Simulation summary

We ran DFT (r2SCAN) on CaPdAu (Imma) and found that its volume is 20 Å³/atom.
We ran hybrid DFT (HSE06) on Ti2AlC MAX phase (P63/mmc, no. 194) and found that its volume is 14 Å³/atom.
We ran rev-vdW-DF2 on 1T-TiTe2 (P-3m1) and found that its volume is 26 Å³/atom. When it is measured, the volume is 26.76 Å³/atom (diffraction).
When RaSrSTe (R3m, no. 160) (under uniaxial strain of +3% in the [0001] direction) is calculated with MS-B86bl, the volume is 38 Å³/atom.
We ran MACE-MPA-0 (machine-learned potential) on AgCuAl4 (P4/mmm) and found that its volume is 18 Å³/atom.
When ZrMo2SiC4 (P3m1, no. 156) (+0.5% equibiaxial strain in (10-10)) is calculated with DFT (PBEsol), the volume is 13 Å³/atom.
When Ag3AuS2 (R-3m, no. 166) is calculated with DFT (PBEsol), the volume is 25 Å³/atom. Experimentally, Ag3AuS2 (P4132) has a volume of 19.13 Å³/atom (diffraction).
We ran AM05 on Sr3MgAg2 (P4/mmm, no. 123) and found that its volume is 30 Å³/atom.
When HfSn2Te6 (P-3m1, no. 164) (+1% equibiaxial strain in (0001)) is calculated with rVV10, the volume is 33 Å³/atom.
We ran DFT (r2SCAN) on AlSc2In (P4/mmm) and found that its volume is 21 Å³/atom.
When Y6AlCr2N3 (C2/m, no. 12) is calculated with hybrid DFT (HSE06) (remark: not the ground state), the volume is 20 Å³/atom.
We ran AM05 on TiNbGa2 (P4/mmm, no. 123) and found that its volume is 16 Å³/atom.
When ScGaN2 (P4/nmm) is calculated with DFT (PBEsol), the volume is 10 Å³/atom.
When RbGaBr2Cl (P-1) is calculated with DFT (r2SCAN), the volume is 35 Å³/atom.
We ran SG4 on NbTi2C2 (R-3m, no. 166) and found that its volume is 12 Å³/atom.
When CaCoMnGe2 (I-4m2, no. 119) is calculated with PET-OMat-S (machine-learned potential), the volume is 17 Å³/atom.